DFT results

Calculations on 2H-SnS2 (P-3m1, No. 164) ((0001) in-plane biaxial strain of -1%) with optB86b-vdW yield a cell volume per atom of 22.7 Å³/atom.

Experiment gives SrGaSiH (P3m1) a volume of 19.00 Å³/atom (diffraction). With PBEsol+D3, we obtain for SrGaSiH (P3m1) a cell volume per atom of 17.9 Å³/atom.

Calculations on GaAlN2 (P4/mmm) (-3% uniaxial strain along [001]) with optB88-vdW yield a cell volume per atom of 9.1 Å³/atom.

In the lab, Na2PtH4 (I4/mmm) shows a volume of 13.49 Å³/atom (diffraction). With PET-OMAD-S (machine-learned potential), we obtain for sodium platinum hydride (Na2PtH4) (I4/mmm, No. 139) a cell volume per atom of 12.8 Å³/atom.

With DFT (PBEsol), we obtain for indium gallium aluminum nitride (InGaAl2N4) (I-42m, No. 121) a cell volume per atom of 11.8 Å³/atom.

As measured, CaCO3 (R-3c) has a volume of 12.27 Å³/atom (diffraction). With PET-OMAD-S (machine-learned potential), we obtain for calcite CaCO3 (R-3c) a cell volume per atom of 12.1 Å³/atom.

Experimentally, Zr2Ni (I4/mcm) at ambient pressure has a volume of 18.47 Å³/atom (diffraction). With PET-OMAD-S (machine-learned potential), we obtain for intermetallic Zr2Ni (I4/mcm, No. 140) (pressure: 6 GPa) a cell volume per atom of 16.8 Å³/atom.

Calculations on AlBN2 (P-4m2, No. 115) ((001) in-plane biaxial strain of +4.5%) with PET-MAD-S 1.6 (machine-learned potential) yield a cell volume per atom of 8.5 Å³/atom.

Calculations on MoGeSi (P4/nmm, No. 129) with PET-OMat-S (machine-learned potential) yield a cell volume per atom of 14.5 Å³/atom.

In the lab, TiB2 (P6/mmm) shows a volume of 8.59 Å³/atom (diffraction). With DFT-LDA, we obtain for AlB2-type TiB2 (P6/mmm) a cell volume per atom of 8.2 Å³/atom.

With r2SCAN meta-GGA, we obtain for intermetallic TaV (Pm-3m, No. 221) a cell volume per atom of 15.7 Å³/atom.

In experiments on InP (F-43m) at ambient pressure, the volume is 25.41 Å³/atom (diffraction). Calculations on zinc-blende InP (F-43m) (at 3 GPa) with PET-MAD-S 1.6+D3(BJ) (machine-learned potential) yield a cell volume per atom of 24.3 Å³/atom.

Measurements on Hf2Ga (I4/mcm) find a volume of 19.74 Å³/atom (diffraction). Calculations on intermetallic Hf2Ga (I4/mcm, No. 140) with DFT (PBEsol) yield a cell volume per atom of 19.1 Å³/atom.

Measurements on YPt3 (Pm-3m) find a volume of 16.84 Å³/atom (diffraction). Calculations on L12 YPt3 (Pm-3m) with DFT (PBEsol) yield a cell volume per atom of 16.8 Å³/atom.

When Ti (P63/mmc) is measured, the volume is 17.66 Å³/atom (diffraction). With PET-OMAD-S (machine-learned potential), we obtain for fcc Ti a cell volume per atom of 16.7 Å³/atom.

Calculations on TiWTaC (P-6m2) with r2SCAN meta-GGA yield a cell volume per atom of 14.1 Å³/atom.

As measured, PtSn2 (Fm-3m) has a volume of 22.19 Å³/atom (diffraction). Calculations on fluorite-type PtSn2 (Fm-3m) with DFT (PBE) yield a cell volume per atom of 24.0 Å³/atom.

Calculations on CaGeN2 (R-3m, No. 166) with PET-MAD-S 1.6 (machine-learned potential) yield a cell volume per atom of 17.8 Å³/atom.

As measured, unstrained Nb3Sn (Pm-3n) has a volume of 18.42 Å³/atom (diffraction). Calculations on A15 Nb3Sn ((001) in-plane biaxial strain of +1%) with PET-OMAD-S (machine-learned potential) yield a cell volume per atom of 18.4 Å³/atom.

When La2O2S (P-3m1) at ambient pressure is measured, the volume is 19.70 Å³/atom (diffraction). With PET-OMAD-S (machine-learned potential), we obtain for hexagonal La2O2S (P-3m1) (at 16 GPa) a cell volume per atom of 17.0 Å³/atom.

As measured, TaGa3 (I4/mmm) has a volume of 16.05 Å³/atom (diffraction). With r2SCAN meta-GGA, we obtain for TaGa3 (I4/mmm) a cell volume per atom of 15.6 Å³/atom.

Calculations on Mo2GeSi (Fm-3m) with DFT-LDA yield a cell volume per atom of 14.0 Å³/atom.

When InAs (F-43m) at ambient pressure is measured, the volume is 27.79 Å³/atom (diffraction). With DFT-LDA, we obtain for indium arsenide (InAs) (pressure: 1.5 GPa) a cell volume per atom of 27.0 Å³/atom.

Calculations on LaNi2B2C (I4/mmm, No. 139) with DFT (PBEsol) yield a cell volume per atom of 11.4 Å³/atom.

As measured, HfRh3 (Pm-3m) has a volume of 14.96 Å³/atom (diffraction). Calculations on intermetallic HfRh3 (Pm-3m, No. 221) with MACE-MPA-0 (machine-learned potential) yield a cell volume per atom of 15.5 Å³/atom.

In experiments on K2Te (Fm-3m), the volume is 46.50 Å³/atom (diffraction). Calculations on antifluorite K2Te with DFT (PBEsol) yield a cell volume per atom of 44.3 Å³/atom.

As measured, LiF (Fm-3m) has a volume of 8.17 Å³/atom (diffraction). With DFT (PBE), we obtain for lithium fluoride (LiF) a cell volume per atom of 8.5 Å³/atom.

In experiments on LiZn (Fd-3m), the volume is 15.14 Å³/atom (diffraction). With DFT (PBEsol), we obtain for NaTl-type LiZn (Fd-3m) a cell volume per atom of 13.9 Å³/atom.

Calculations on B2NAs (P-4m2, No. 115) ((001) in-plane biaxial strain of +1%) with optB86b-vdW yield a cell volume per atom of 9.8 Å³/atom.

With DFT (PBEsol), we obtain for YOs2Si2 (I4/mmm) a cell volume per atom of 16.4 Å³/atom.

Experimentally, Ge (Fd-3m) has a volume of 22.64 Å³/atom (298 K, diffraction). With DFT (PBEsol), we obtain for hexagonal-diamond Ge (P63/mmc) (started as lonsdaleite) a cell volume per atom of 22.8 Å³/atom.

In the lab, BaTe (Fm-3m) shows a volume of 42.62 Å³/atom (diffraction). With DFT (PBEsol), we obtain for rock salt BaTe (Fm-3m, No. 225) a cell volume per atom of 41.8 Å³/atom.